compound; symmetry; system; measured; functional; remark; result
CaSbO2Cl; P21/m; +1% biaxial strain in the (001) plane; -; PBEsol+D3(BJ); -; volume 18.1 Å³/atom
GaCoFeV; F4̄3m, no. 216; -; a = 5.806 Å (polycrystal, 295 K, powder XRD); r²SCAN; doubtful; "lattice constant a 5.706 Å; density 8.417 g/cm³; mean distance to the nearest neighbour 2.471 Å; shortest distance from Ga to its first shell of neighbours 2.471 Å; longest distance from Ga to its first shell of neighbours 2.471 Å"
AlGa₅Sb₆; P3m1, no. 156; -; -; GGA-PBEsol; -; "lowest optical phonon at the zone centre (negative if imaginary) 27.94 cm⁻¹; mean lattice thermal conductivity at 300 K 21.34 W/(m K); lattice thermal conductivity across the c axis at 300 K 23.38 W/(m K); mean lattice thermal conductivity at 300 K with a single isotope of each element 21.75 W/(m K)"
Au₂SrBa₃O₄I₂; Cm, no. 8; -; -; GGA-PBEsol; -; bulk modulus 44 GPa